Simulation summary

HSE06 gives the Hf-Zr-In compound HfZr6In (space group Amm2, no. 38) (under uniaxial strain of +1.6% in the [001] direction, other dimensions fixed) a density of states N(E) averaged over approximately EF ± 0.4 eV of 0.941 states/eV per atom, an energy relative to the unstrained structure of 3.098 meV per atom and a uniaxial stress σ (positive in tension) of 2.612 GPa.
r²SCAN gives Zr4GaB (zirconium gallium boride) (space group P4/mcc, no. 124) (lattice parameters set to Ta4GaB values) (remark: doubtful: the average over energy may be far from the value at the Fermi level itself, and can even change the other way) a density of states N(E) averaged over approximately EF ± 0.4 eV of 0.785 states/eV per atom.
HSE06 gives ordered Hf0.5Zr0.5W2MoC3 (space group Pm, no. 6) a density of states N(E) averaged over approximately EF ± 0.4 eV of 0.329 states/eV per atom.
mBEEF predicts that Ca2FeP2Ru3Si2 (space group Iba2, no. 45) has a density of states N(E) averaged over approximately EF ± 0.4 eV of 0.490 states/eV per atom.
vdW-DF2 predicts that Hf2TiIrO8 (space group C2/m) (-4.5% biaxial strain in the (001) plane, other dimensions held) has a density of states N(E) averaged over approximately EF ± 0.4 eV of 0.353 states/eV per atom, a spin polarization near the Fermi level of -36.40 % and a largest on-site spin moment of 0.577 μB.
rMS-RPBEl predicts that VNiAs (space group Pnma) has a density of states N(E) averaged over approximately EF ± 0.4 eV of 0.785 states/eV per atom.
WC predicts that MgLu2B6 (magnesium lutetium boride) (space group P63/mmc, no. 194) has a density of states N(E) averaged over approximately EF ± 0.4 eV of 0.278 states/eV per atom.
GGA-PBEsol predicts that the Np-Ga compound NpGa3 (space group P4/mmm, no. 123) (ε_[110] = +1.5%, uniaxial) (remark: not the ground state) has a density of states N(E) averaged over approximately EF ± 0.4 eV of 1.724 states/eV per atom, a largest on-site spin moment of 3.329 μB, an energy relative to the unstrained structure of 1.704 meV per atom and a uniaxial stress σ (positive in tension) of 2.027 GPa. When unstrained NpGa3 (Pm-3m) is measured, the ordered moment is 1.56 μB (polycrystal, for Np, 237Np Mössbauer hyperfine field).
HSE06 predicts that the Pu-Al compound PuAl3 (space group Pm-3m, no. 221) (ε_biax = +4.5% in the (001) plane, all other strains zero) has a density of states N(E) averaged over approximately EF ± 0.4 eV of 0.330 states/eV per atom.
GGA-PBEsol predicts that In7La4Li2MgPt2 (space group P1, no. 1) has a density of states N(E) averaged over approximately EF ± 0.4 eV of 0.628 states/eV per atom.
GGA-PBEsol gives Co3Ge2Ni3Si4 (space group Pm, no. 6) (pressurized to 4 GPa) (remark: doubtful: the average over energy may be far from the value at the Fermi level itself, and can even change the other way) a density of states N(E) averaged over approximately EF ± 0.4 eV of 0.530 states/eV per atom.
HSE06 predicts that As2P3TeY6 (space group C2/m, no. 12) has a density of states N(E) averaged over approximately EF ± 0.4 eV of 0.172 states/eV per atom.